First-principles data

1. N2 Si1 Zn1 (#29): DD-r²SCANH with spin-orbit coupling theoretical band-gap energy 5.43 eV
2. KBaSnTaO6 (F-43m): HSE06 theoretical band-gap energy 5.27 eV
3. cubic Be₃N₂: HSE06 theoretical band-gap energy 4.57 eV [lab value: Be3N2 (Ia-3): band gap 3.8 eV (film, ellipsometry)]
4. Nb3 O8 Tl1 (#35): r2SCAN theoretical band-gap energy 2.14 eV
5. Cs1 Nb3 O6 (#148): HSE06 theoretical band-gap energy 0.84 eV
6. Co1 Sc1 Te1 (#216): HSE06 theoretical band-gap energy 1.29 eV
7. In1 P2 Tl1 (#122): HSE06 theoretical band-gap energy 0.48 eV
8. defect chalcopyrite CdAl2S4 (I-4): GW (G₀W₀@r²SCAN) theoretical band-gap energy 4.66 eV [lab value: band gap 4.2 eV (tetragonal, approximate)]
9. Ni1 P4 Pd1 (#14): HSE06 theoretical band-gap energy 0.00 eV
10. chalcopyrite BeSiSb₂: HSE06+D3 theoretical band-gap energy 0.83 eV
11. Na13 Nb4 O17 (#2): HSE06 theoretical band-gap energy 3.17 eV
12. B2 C8 Cu1 N8 (#12): r²SCAN+rVV10 theoretical band-gap energy 1.63 eV
13. Ba1 In1 O6 Sr1 Ta1 (#146): HSE06 theoretical band-gap energy 6.04 eV
14. As1 Ge1 In1 O6 (#149): DD-r²SCANH with spin-orbit coupling theoretical band-gap energy 5.21 eV
15. CsAlW2O8 (P-3m1): HSE06 theoretical band-gap energy 6.31 eV
16. Be2 Cu1 Hg2 In1 Te6 (#5): HSE06 theoretical band-gap energy 1.50 eV